Simulation summary

[r²SCAN] TiWVC₃ [P3m1, #156], +1% biaxial strain in the (10-10) plane: electronic DOS in a window of about ±0.2 eV centered on the Fermi energy = 0.474 states/eV per atom, ΔE vs. the undeformed cell = 4.056 meV per atom, average in-plane stress (σxx + σyy)/2 (tensile > 0) = 6.490 GPa
[WC] Ca₂LaSc [P4mm, #99], on the lattice of Ca2LaY: electronic DOS in a window of about ±0.2 eV centered on the Fermi energy = 1.490 states/eV per atom, ⟨vF⟩ = 1.311 10⁵ m/s
[MS2] HfSc₂Ru₃ [P4/mmm, #123]: electronic DOS in a window of about ±0.2 eV centered on the Fermi energy = 0.523 states/eV per atom
[HSE] BaCu₂P₄ [I4/mmm, #139]: electronic DOS in a window of about ±0.2 eV centered on the Fermi energy = 0.270 states/eV per atom, G_VRH = 34.51 GPa, E_Hill = 90.41 GPa, Poisson's ratio νH in the Hill approximation = 0.310, longitudinal sound velocity vl (polycrystalline) = 5.102 km/s, polycrystalline shear wave velocity = 2.678 km/s
[vdW-DF-C09] InBNAs [R3m]: electronic DOS in a window of about ±0.2 eV centered on the Fermi energy = 0.171 states/eV per atom
[MS-PBEl] CaF2-type NiSi₂: electronic DOS in a window of about ±0.2 eV centered on the Fermi energy = 0.292 states/eV per atom, ⟨vF⟩ = 6.462 10⁵ m/s, direction-averaged ωp = 5.479 eV, bulk resistivity × MFP, directional mean = 13.14 10⁻¹⁶ Ω m² [expt.: plasma energy = 4.6 eV]
[optPBE-vdW] RhCo₂Al₄ [R-3m, #166]: electronic DOS in a window of about ±0.2 eV centered on the Fermi energy = 0.635 states/eV per atom
[r2SCAN+D3(BJ)-ATM+SOC] Au₅Sn [R32, #155], +0.75% uniaxial strain along [0001]: electronic DOS in a window of about ±0.2 eV centered on the Fermi energy = 0.258 states/eV per atom
[r²SCAN] ZrAuGa₂ [P4/mmm, #123]: electronic DOS in a window of about ±0.2 eV centered on the Fermi energy = 0.342 states/eV per atom, ⟨vF⟩ = 6.755 10⁵ m/s, direction-averaged ωp = 5.112 eV, basal-plane Drude plasma energy ħω_p = 4.822 eV, Drude plasma energy ħω_p along the c axis = 5.648 eV, bulk resistivity × MFP, directional mean = 14.72 10⁻¹⁶ Ω m²
[HSE] Sn₄GeSi₃ [R3m, #160], +6.75% shear strain between [1-100] and [0001]: electronic DOS in a window of about ±0.2 eV centered on the Fermi energy = 0.092 states/eV per atom, ΔE vs. the undeformed cell = 13.09 meV per atom, shearing stress (τ) = 2.253 GPa
[HSE] Mo2Ru3Ni [P-6m2], +4.5% shear strain between [11-20] and [1-100]: electronic DOS in a window of about ±0.2 eV centered on the Fermi energy = 0.625 states/eV per atom, spin polarisation of the electronic states near the Fermi level = -2.97 %, maximum spin magnetic moment on a single atom = 0.979 Bohr magnetons
[HSE] ScAl₂Si₂ [P-3m1, #164]: electronic DOS in a window of about ±0.2 eV centered on the Fermi energy = 0.297 states/eV per atom
[GGA-PBEsol] CaAgZnSi2 [I-4m2], +3% biaxial strain in the (001) plane, other dimensions held: electronic DOS in a window of about ±0.2 eV centered on the Fermi energy = 0.224 states/eV per atom, ΔE vs. the undeformed cell = 17.34 meV per atom, average in-plane stress (σxx + σyy)/2 (tensile > 0) = 4.807 GPa
[GGA-PBEsol] ZrNb₃C₂P₂ [P3m1, #156], on the lattice of TiNb3C2P2: electronic DOS in a window of about ±0.2 eV centered on the Fermi energy = 0.233 states/eV per atom
[rMS-RPBEl] ZnAu₃ [Pm-3m, #221]: electronic DOS in a window of about ±0.2 eV centered on the Fermi energy = 0.324 states/eV per atom, ⟨vF⟩ = 10.25 10⁵ m/s
[GGA-PBEsol] LaTi₂PdIr [I4mm, #107]: electronic DOS in a window of about ±0.2 eV centered on the Fermi energy = 0.776 states/eV per atom, G_VRH = 35.83 GPa, E_Hill = 98.17 GPa, stiffness matrix element C11 = 196.8 GPa, stiffness matrix element C12 = 90.51 GPa, stiffness matrix element C13 = 99.59 GPa
[vdW-DF-cx] LaAu₂Zn₂ [I4/mmm, #139], +1% uniaxial strain along [001]: electronic DOS in a window of about ±0.2 eV centered on the Fermi energy = 0.554 states/eV per atom
[HSE] Rh₅Zn [Cmmm, #65]: electronic DOS in a window of about ±0.2 eV centered on the Fermi energy = 0.845 states/eV per atom
[GGA-PBEsol] TaNbTiSi₆ [P2, #3]: electronic DOS in a window of about ±0.2 eV centered on the Fermi energy = 0.248 states/eV per atom, G_VRH = 144.3 GPa, E_Hill = 341.6 GPa, Poisson's ratio νH in the Hill approximation = 0.184, longitudinal sound velocity vl (polycrystalline) = 7.637 km/s, polycrystalline shear wave velocity = 4.753 km/s
[DFT-LDA] ZrCo₃B [Pm-3m, #221]: electronic DOS in a window of about ±0.2 eV centered on the Fermi energy = 0.173 states/eV per atom, G_VRH = 110.8 GPa, E_Hill = 289.2 GPa, stiffness matrix element C11 = 477.5 GPa, stiffness matrix element C12 = 131.7 GPa, stiffness matrix element C44 = 81.64 GPa
[HSE] Zn2YSnN [P4/mmm]: electronic DOS in a window of about ±0.2 eV centered on the Fermi energy = 0.091 states/eV per atom
[GGA-PBEsol] Pb2GeSi5 [P3m1], on the lattice of Sn2GeSi5: electronic DOS in a window of about ±0.2 eV centered on the Fermi energy = 0.153 states/eV per atom
[MS-B86bl] RhCuTe4 [P2/m], +1.6% uniaxial strain along [100]: electronic DOS in a window of about ±0.2 eV centered on the Fermi energy = 0.319 states/eV per atom
[MS2] NbS [P-6m2, #187]: electronic DOS in a window of about ±0.2 eV centered on the Fermi energy = 0.626 states/eV per atom, ⟨vF⟩ = 5.809 10⁵ m/s
[GGA-PBEsol] TaZrMo₄ [F-43m, #216]: electronic DOS in a window of about ±0.2 eV centered on the Fermi energy = 0.672 states/eV per atom, G_VRH = 63.27 GPa, E_Hill = 173.7 GPa, stiffness matrix element C11 = 296.5 GPa, stiffness matrix element C12 = 191.7 GPa, stiffness matrix element C44 = 71.77 GPa
[GGA-PBEsol] Ru₃Pt [Pm-3m, #221], on the lattice of Fe3Pt: electronic DOS in a window of about ±0.2 eV centered on the Fermi energy = 0.835 states/eV per atom, ⟨vF⟩ = 7.119 10⁵ m/s
[optB88-vdW] Sn₃Si₂ [I4₁/amd, #141]: electronic DOS in a window of about ±0.2 eV centered on the Fermi energy = 0.088 states/eV per atom
[HSE] Pd2Sn3 [P-3m1]: electronic DOS in a window of about ±0.2 eV centered on the Fermi energy = 0.372 states/eV per atom
[WC] BaSrSb₂As₂ [Pm, #6] (remark: doubtful): electronic DOS in a window of about ±0.2 eV centered on the Fermi energy = 0.284 states/eV per atom
[HSEsol] NbRhCo₄ [F-43m, #216]: electronic DOS in a window of about ±0.2 eV centered on the Fermi energy = 0.553 states/eV per atom, spin polarisation of the electronic states near the Fermi level = -74.71 %, maximum spin magnetic moment on a single atom = 2.126 Bohr magnetons
[optB86b-vdW] Ti₅MoSi₂ [P-4m2, #115]: electronic DOS in a window of about ±0.2 eV centered on the Fermi energy = 1.424 states/eV per atom
[HSE] Cu₃In₄ [Cmmm, #65]: electronic DOS in a window of about ±0.2 eV centered on the Fermi energy = 0.277 states/eV per atom